Calculated properties

Q: What does GGA-PBEsol give for tetragonal Sr2HfSnO6 (strontium hafnium tin oxide) in I4/m, #87 (-3% isotropic strain within the (001) plane)?
A: The unit-cell parameter a is 5.527 Å, the unit cell dimension c is 8.386 Å, the density ρ is 7.369 g/cm3, the mean NN distance is 2.136 Å, the shortest Hf–neighbor distance in the first coordination shell is 2.019 Å and the longest Hf bond length in the first coordination shell is 2.085 Å.

Task: estimate the GGA-PBEsol result for monoclinic intermetallic TaW7 in P2/m, #10.
Answer: unit-cell parameter a 2.746 Å, lattice parameter b 8.963 Å, unit cell dimension c 5.253 Å, density ρ 19.15 g/cm3, mean NN distance 2.728 Å and β (conventional cell) 100.1 deg

Task: estimate the GGA-PBEsol result for orthorhombic intermetallic CoNi2CuAl4 in Pmmm, #47 (-1.5% strain applied along the [001] axis).
Answer: unit-cell parameter a 2.878 Å, lattice parameter b 5.779 Å, unit cell dimension c 5.696 Å, density ρ 6.096 g/cm3, mean NN distance 2.472 Å and shortest Co–neighbor distance in the first coordination shell 2.475 Å

Q: What does GGA-PBEsol give for tetragonal FeCoB2 (iron cobalt boride) in I-4m2, #119?
A: The unit-cell parameter a is 2.909 Å, the unit cell dimension c is 14.57 Å, the density ρ is 7.346 g/cm3, the mean NN distance is 1.942 Å, the shortest B–neighbor distance in the first coordination shell is 1.797 Å and the longest B bond length in the first coordination shell is 1.797 Å.

Task: estimate the r²SCAN result for rhombohedral CdZn6Se3Te4 in R3m, #160.
Answer: unit-cell parameter a 4.228 Å, unit cell dimension c 72.86 Å, density ρ 5.529 g/cm3, mean NN distance 2.552 Å, shortest Te–neighbor distance in the first coordination shell 2.613 Å and longest Te bond length in the first coordination shell 2.799 Å

Task: estimate the GGA-PBE result for orthorhombic ordered GaAs0.25Sb0.75 in Amm2, #38 (-0.5% strain applied along the [010] axis).
Answer: unit-cell parameter a 4.319 Å, lattice parameter b 8.592 Å, unit cell dimension c 12.22 Å, density ρ 5.268 g/cm3, mean NN distance 2.593 Å and shortest As–neighbor distance in the first coordination shell 2.534 Å

Q: What does PBE+D3(BJ) give for monoclinic ZrPtSe4 (zirconium platinum selenide) in P2/m, #10 (+3% strain applied along the [100] axis)?
A: The unit-cell parameter a is 6.065 Å, the lattice parameter b is 3.741 Å, the unit cell dimension c is 6.001 Å, the density ρ is 7.354 g/cm3, the mean NN distance is 2.585 Å and the shortest Zr–neighbor distance in the first coordination shell is 2.670 Å.

Q: What does PBE+D3(BJ) give for trigonal ordered WS1.5Se0.5 in P3m1, #156 (at p = 1.5 GPa)?
A: The unit-cell parameter a is 3.171 Å, the unit cell dimension c is 12.09 Å, the density ρ is 8.567 g/cm3, the mean NN distance is 2.425 Å, the shortest W–neighbor distance in the first coordination shell is 2.401 Å and the longest W bond length in the first coordination shell is 2.522 Å.

Q: What does GGA-PBEsol give for In2AlN3 in Cmc21?
A: The unit-cell parameter a is 3.362 Å, the lattice parameter b is 17.63 Å, the unit cell dimension c is 5.492 Å, the density ρ is 6.093 g/cm3, the mean NN distance is 1.979 Å and the shortest In–neighbor distance in the first coordination shell is 2.129 Å.

Q: What does PBE+D3(BJ) give for HfZrS2Se2 in P-3m1 (-1% biaxial strain in the (0001) plane)?
A: The unit-cell parameter a is 3.631 Å, the unit cell dimension c is 11.88 Å, the density ρ is 6.020 g/cm3, the mean NN distance is 2.606 Å, the shortest S–neighbor distance in the first coordination shell is 2.544 Å and the longest S bond length in the first coordination shell is 2.544 Å.

Q: What does PBE+U give for MnTi3O7 in P21/m?
A: The unit-cell parameter a is 6.588 Å, the lattice parameter b is 3.678 Å, the unit cell dimension c is 10.92 Å and the β (conventional cell) is 94.50 deg.

Task: estimate the GGA-PBEsol result for tetragonal WSi2 in I4/mmm, #139 (-1.2% isotropic strain within the (001) plane).
Answer: unit-cell parameter a 3.165 Å, unit cell dimension c 7.856 Å, density ρ 10.13 g/cm3, mean NN distance 2.590 Å, shortest W–neighbor distance in the first coordination shell 2.590 Å and longest W bond length in the first coordination shell 2.625 Å
When unstrained WSi2 (MoSi2 type, I4/mmm) is measured, a = 3.212, c = 7.835 Å. When unstrained WSi2 (tetragonal MoSi2 type, I4/mmm) is measured, the density is 9.88 g/cm³.

Task: estimate the PBE+D3(BJ) result for WVS2Se2 in P3m1 (-1% biaxial strain in the (0001) plane).
Answer: unit-cell parameter a 3.183 Å, unit cell dimension c 12.28 Å, density ρ 7.042 g/cm3, mean NN distance 2.412 Å, shortest W–neighbor distance in the first coordination shell 2.403 Å and longest W bond length in the first coordination shell 2.527 Å

Q: What does GGA-PBEsol give for trigonal intermetallic Li3LaBi2 in P-3m1, #164 (-1% isotropic strain within the (0001) plane)?
A: The unit-cell parameter a is 4.640 Å, the unit cell dimension c is 7.497 Å, the density ρ is 6.863 g/cm3, the mean NN distance is 2.885 Å, the shortest La–neighbor distance in the first coordination shell is 3.295 Å and the longest La bond length in the first coordination shell is 3.783 Å.
As measured, unstrained Li3LaBi2 (P-3m1) has a = 4.701, c = 7.543 Å (200 K, diffraction).

Task: estimate the GGA-PBEsol result for WTiNb2O8 in Pm.
Answer: unit-cell parameter a 4.836 Å, lattice parameter b 2.866 Å, unit cell dimension c 9.691 Å, density ρ 6.745 g/cm3, mean NN distance 1.980 Å and β (conventional cell) 90.93 deg

Q: What does GGA-PBEsol give for YAlO3 in R32?
A: The unit-cell parameter a is 5.335 Å, the unit cell dimension c is 13.77 Å, the density ρ is 4.812 g/cm3, the mean NN distance is 2.007 Å, the shortest O–neighbor distance in the first coordination shell is 1.966 Å and the longest O bond length in the first coordination shell is 2.133 Å.
In experiments on YAlO3 (orthorhombic, Pnma), the density is 5.35 g/cm³ (single crystal, undoped).

Q: What does r²SCAN give for TaNbO5 in P2/m (remark: doubtful)?
A: The unit-cell parameter a is 5.607 Å, the unit cell dimension c is 12.10 Å and the shortest O–neighbor distance in the first coordination shell is 1.803 Å.

Q: What does GGA-PBEsol give for rock-salt ScN in Fm-3m, #225?
A: The unit-cell parameter a is 4.473 Å, the density ρ is 4.378 g/cm3, the mean NN distance is 2.236 Å and the shortest Sc–X distance (X any atom) is 2.236 Å.
In experiments on it, a = 4.502 Å (rocksalt) and the density is 4.21 g/cm³ (cubic, theoretical (fully dense) density).

Task: estimate the PBE+D3(BJ) result for monoclinic HfPtS4 (hafnium platinum sulfide) in P2/m, #10 (+3% strain applied along the [100] axis).
Answer: unit-cell parameter a 5.802 Å, lattice parameter b 3.581 Å, unit cell dimension c 5.843 Å, density ρ 6.870 g/cm3, mean NN distance 2.443 Å and shortest Pt–neighbor distance in the first coordination shell 2.416 Å

Q: What does GGA-PBE give for orthorhombic InGaSeTe in Fmmm, #69 (+1.2% strain applied along the [100] axis)?
A: The unit-cell parameter a is 6.720 Å, the unit cell dimension c is 11.94 Å, the density ρ is 5.530 g/cm3, the mean NN distance is 2.747 Å, the shortest Ga–neighbor distance in the first coordination shell is 2.472 Å and the longest Ga bond length in the first coordination shell is 2.683 Å.

Task: estimate the PBE+U result for monoclinic KMnMo2O8 (potassium manganese molybdenum oxide) in C2/m, #12.
Answer: unit-cell parameter a 9.966 Å, lattice parameter b 5.758 Å, unit cell dimension c 7.355 Å and β (conventional cell) 92.40 deg

Task: estimate the GGA-PBEsol result for In2AlGaO6 in R3.
Answer: unit-cell parameter a 5.232 Å, unit cell dimension c 13.75 Å, density ρ 6.454 g/cm3, mean NN distance 1.976 Å, shortest Ga–neighbor distance in the first coordination shell 1.972 Å and longest Ga bond length in the first coordination shell 2.093 Å

Task: estimate the GGA-PBEsol result for TaGaP in P-62m (+0.5% uniaxial strain along [0001]).
Answer: unit-cell parameter a 6.904 Å, unit cell dimension c 3.361 Å, density ρ 10.11 g/cm3, mean NN distance 2.583 Å, shortest P–neighbor distance in the first coordination shell 2.522 Å and longest P bond length in the first coordination shell 2.714 Å

Task: estimate the GGA-PBEsol result for tetragonal PbTiO2Te in I4mm, #107 (at p = 10 GPa).
Answer: unit-cell parameter a 3.563 Å, unit cell dimension c 12.35 Å, density ρ 8.787 g/cm3, mean NN distance 2.258 Å, shortest Ti–neighbor distance in the first coordination shell 1.956 Å and longest Ti bond length in the first coordination shell 1.956 Å